Calculated properties

Crystal & Symmetry & System & Functional & Volume [Å³ per atom] & experimental value \\
\hline
Li$_2$NbBiO$_6$ & R3 & biaxially strained by -1% in the (0001) plane & GGA-PBEsol & 13 & - \\
ZnSiO$_3$ & Pbcm & - & GGA-PBEsol & 14 & ZnSiO3 (C2/c): volume = 11.05 Å³/atom (diffraction) \\
NbW$_2$MoSe$_8$ & Pmm2 & - & GFN1-xTB (tight binding) & 19 & - \\
Ni$_3$S$_4$ & Fd-3m & biaxially strained by -1.6% in the (001) plane & GGA-PBEsol & 14 & unstrained Ni3S4 (Fd-3m): volume = 15.10 Å³/atom (diffraction) \\